{"formula": "AgCd2InS4", "sg": "Cmmm, #65", "xc": "r²SCAN+rVV10", "shear modulus G [GPa]": 32, "Young's modulus E [GPa]": 85}
{"formula": "La2Th3O", "sg": "C2/m, #12", "xc": "r²SCAN", "formation energy per atom [eV atom⁻¹]": -0.92}
{"formula": "GeSiO4", "sg": "C222_1, #20", "xc": "GGA-PBEsol", "shear modulus G [GPa]": 30, "Young's modulus E [GPa]": 57}
{"formula": "Mg3ZnO4", "sg": "Cmmm", "case": "(201) surface", "xc": "r²SCAN", "ionization energy [eV]": 5.07}
{"formula": "YMoB4", "sg": "Pbam, #55", "xc": "r²SCAN+rVV10", "shear modulus G [GPa]": 202, "Young's modulus E [GPa]": 466}
{"formula": "KCu2NbS4", "sg": "Ama2, #40", "xc": "HSE", "calculated band-gap energy [eV]": 2.73}
{"formula": "Cu16O7N", "sg": "I-43m, #217", "xc": "r²SCAN", "formation energy per atom [eV atom⁻¹]": -0.38}
{"formula": "MoSeS", "sg": "P3m1", "case": "(10-17) surface", "xc": "r²SCAN+rVV10", "remark": "may be polar", "γ_surf [J m-2]": 1.15}
{"formula": "MgPtTe (1 0 0) surface", "sg": "F-43m, #216", "xc": "r²SCAN+rVV10", "work function [eV]": 4.20}
{"formula": "ScAl3C3", "sg": "P6_3/mmc, #194", "xc": "HSE", "total magnetic moment per atom [μB/atom]": 0.00}
{"formula": "RbIn31", "sg": "I4/mmm, #139", "xc": "r²SCAN", "formation energy per atom [eV atom⁻¹]": 0.00}
{"formula": "NaFeS2", "sg": "P-4m2, #115", "xc": "r²SCAN+rVV10", "V/N [Å3/atom]": 22.5, "lab value": "NaFeS2 (I222): volume 22.84 Å³/atom (diffraction)"}
{"formula": "ScCo3B", "sg": "Pm-3m, #221", "xc": "r²SCAN", "remark": "the magnetic order is undecided", "site magnetic moment (max.) [μ_B]": 1.06, "volume magnetization μ0M [T]": 0.07, "spin polarization ratio at the Fermi energy (absolute value) [%]": 2, "E(lowest non-FM order) − E(FM) [meV per magnetic atom]": -1}
{"formula": "Na6AlB26N26H6(BH4)3", "sg": "P3, #143", "xc": "r²SCAN+rVV10", "density [g/cm³]": 1.82, "decomposition energy ΔEd (compound minus competing phases) [meV per atom]": 52, "crystal binding energy relative to isolated atoms [eV atom⁻¹]": 5.50}
{"formula": "KAlGeO4", "sg": "P2_1, #4", "xc": "r²SCAN", "formation energy per atom [eV atom⁻¹]": -2.46}
{"formula": "LiFeAs2O7", "sg": "C2, #5", "case": "neutral V(O), O-rich", "xc": "r²SCAN+U", "formation energy E_f [eV]": 2.40}
{"formula": "Ba3NiZn2 (0 4 1) surface", "sg": "Cmcm, #63", "case": "non-spin-polarized", "xc": "r²SCAN", "work function [eV]": 2.43}
{"formula": "Nb4Os4SnSb3", "sg": "P-43m, #215", "xc": "r²SCAN", "formation energy per atom [eV atom⁻¹]": -0.32}
{"formula": "Li2MnP4O12", "sg": "Pnma, #62", "xc": "r²SCAN+U", "density [g/cm³]": 2.88, "decomposition energy ΔEd (compound minus competing phases) [meV per atom]": 10}
{"formula": "RePt", "sg": "P-6m2, #187", "xc": "r²SCAN", "bulk elastic modulus [GPa]": 348}
{"formula": "ThNiRhGa2", "sg": "P4/nmm, #129", "xc": "r²SCAN", "total magnetic moment per atom [μB/atom]": 0.00}
{"formula": "SnO(SO4)", "sg": "C2/c, #15", "case": "(1 1 1) surface", "xc": "r²SCAN", "remark": "may be polar", "γ_surf [J m-2]": 0.73}
{"formula": "WMoO6", "sg": "P2/m, #10", "xc": "r²SCAN+U", "V/N [Å3/atom]": 13.8}
{"formula": "ThOs2P2", "sg": "P3_221, #154", "xc": "r²SCAN+rVV10", "bulk elastic modulus [GPa]": 207}
{"formula": "Cd3SnP2Se2", "sg": "P-4m2, #115", "xc": "r²SCAN", "bulk elastic modulus [GPa]": 58}
{"formula": "ZnAs2O4", "sg": "P4/mnc", "xc": "HSE", "calculated Eg^dir [eV]": 2.70}
{"formula": "Lu2Mg2Si2Te", "sg": "R-3m, #166", "xc": "r²SCAN+rVV10", "calculated Eg^dir [eV]": 1.01}
{"formula": "LuGe2", "sg": "Cmcm, #63", "xc": "r²SCAN", "average energy of a set of vacancies [eV]": 1.57}
{"formula": "GaTe (gallium telluride)", "sg": "R3m, #160", "xc": "HSE", "calculated band-gap energy [eV]": 1.28, "lab value": "GaTe (layered, C2/m): band gap 1.66 eV (300 K)"}
{"formula": "SrCu16In8B7HSe31", "sg": "P1, #1", "xc": "r²SCANh", "formation energy per atom [eV atom⁻¹]": -0.41}
{"formula": "Hf3N4 (hafnium(IV) nitride)", "sg": "I-43d, #220", "xc": "HSE", "calculated Eg^dir [eV]": 2.99, "density [g/cm³]": 9.11, "lab value": "Hf3N4 (cubic (c-Hf3N4), I-43d): density 13.06 g/cm³; Hf3N4 (cubic Th3P4 type, I-43d): band gap 1.8 eV (nearly direct; spectroscopy combined with theory, soft X-ray spectroscopy)"}
{"formula": "K3AgMg4(PO4)4·4H2O", "sg": "P1", "xc": "r²SCAN", "density [g/cm³]": 2.97, "decomposition energy ΔEd (compound minus competing phases) [meV per atom]": 4, "crystal binding energy relative to isolated atoms [eV atom⁻¹]": 4.67}